Simulation summary

| Formula | Symmetry | Case | Theory | Remark | Result | observed |
|---|---|---|---|---|---|---|
| TaNbSi2C4 | #156 | - | MS-PBEl | doubtful: the average over energy may be far from the value at the Fermi level itself, and can even change the other way | density of states within about 0.2 eV of the Fermi level 0.295 states/eV per atom | - |
| CuF3 | R-3c | +1.2% biaxial strain in the (10-10) plane | HSE | - | volume 12.0 Å³ per atom | - |
| HfAuAl | #216 | - | GGA-PBEsol | - | calculated smallest direct gap 0.669 eV | - |
| Ru2Si | #189 | in the unit cell of Pd2Si | GGA-PBEsol | - | mean distance to the nearest neighbour 2.473 Å; mean distance from the Ru site to its first shell of neighbours 2.650 Å | - |
| Sr2CaSSe2 | C2/c | - | r²SCAN | - | formation energy -2.38 eV per atom | - |
| Mg3TiRh4 | P4/mmm | - | TM | - | density of states within about 0.2 eV of the Fermi level 0.383 states/eV per atom | - |
| RuCo2Ag | #156 | at p = 3 GPa | r²SCAN | - | change in volume -1.538 % | - |
| TaWMoAs3 | R3 | - | r²SCAN | - | resistivity times mean free path, ρλ (along c) 9.010 10⁻¹⁶ Ω m² | - |
| Sc3CuO6 | #2 | biaxially strained by -1.5% in the (010) plane | r²SCAN | - | energy relative to the unstrained cell 5.572 meV/atom; mean in-plane stress, positive in tension -5.629 GPa | - |
| Al3TiRh4 | #123 | - | HSE | - | density of states within about 0.2 eV of the Fermi level 0.344 states/eV per atom | - |
| BaMoO4 | P21/m | - | GGA-PBEsol | without LO-TO splitting | highest zone-center phonon 899 cm⁻¹ | BaMoO4 (I41/a): highest zone-centre phonon 892 cm⁻¹ (spontaneous Raman) |
| Sr2AuO2Br | #166 | - | HSE | - | calculated band gap 3.85 eV | - |
| TaC2 | P6/mmm | - | GGA-PBEsol | - | calculated band gap 0.00 eV | - |
| hexagonal delafossite ScCuO2 | - | -3% [1-100] uniaxial strain | SevenNet-0 (machine-learned potential) | - | volume 12.9 Å³ per atom | unstrained ScCuO2 (P63/mmc): volume 12.78 Å³/atom (11 K, diffraction) |
| K2BaSrI6 | #146 | - | WC | - | calculated smallest direct gap 4.035 eV | - |
| LiAgGa2Te4 | #82 | +3.6% [110] uniaxial strain, lateral dimensions fixed | r²SCAN | without LO-TO splitting | highest zone-center phonon 291 cm⁻¹ | - |
| NbPt2 | Immm | - | HSEsol | - | lowest optical phonon at the zone centre (negative if imaginary) 111.3 cm⁻¹ | - |
| Ca2Ir3As | R-3m | - | HSE | - | density of states within about 0.2 eV of the Fermi level 0.325 states/eV per atom; shear modulus (Hill average) 63.95 GPa; Young's modulus (Hill average) 168.9 GPa; elastic constant C11 275.9 GPa; elastic constant C12 98.73 GPa; elastic constant C13 99.35 GPa | - |
| AgCuZn2 | #119 | - | GGA-PBEsol | - | bulk modulus 123 GPa | - |
| NbF4 | P21/c | on the lattice of VF4 | optB86b-vdW | - | density of states within about 0.4 eV of the Fermi level 0.531 states/eV per atom | - |
| CaIr2O6 | #162 | - | r²SCAN | - | density 7.381 g/cm³; mean distance to the nearest neighbour 2.019 Å; lattice constant a 5.256 Å; lattice constant c 4.893 Å; mean distance from the Ca site to its 6 nearest neighbours 2.374 Å | - |
| CaIrB | #187 | - | PET-OMat-S (machine-learned potential) | - | elastic constant C44 29.46 GPa; Poisson's ratio (Hill average) 0.328; longitudinal speed of sound in a polycrystal 4.343 km/s; transverse speed of sound in a polycrystal 2.196 km/s; elastic Debye temperature 284.9 K | - |
| zinc blende magnesium telluride | - | -1.2% [001] uniaxial strain | mTASK | - | calculated band gap 4.79 eV | unstrained MgTe (F-43m): band gap 3.5 eV (quoted in the Experimental column of Table 1) |
| Fe6Al3VSi2 | #65 | - | GGA-PBEsol | - | density of states within about 0.4 eV of the Fermi level 0.743 states/eV per atom; shear modulus (Hill average) 139.4 GPa; Young's modulus (Hill average) 347.7 GPa; highest zone-centre vibration of the computed cell 400.4 cm⁻¹; energy of mixing from Fe2AlSi and Fe2AlV in the P4/mmm structure -36.62 meV/atom; Poisson's ratio (Hill average) 0.248 | - |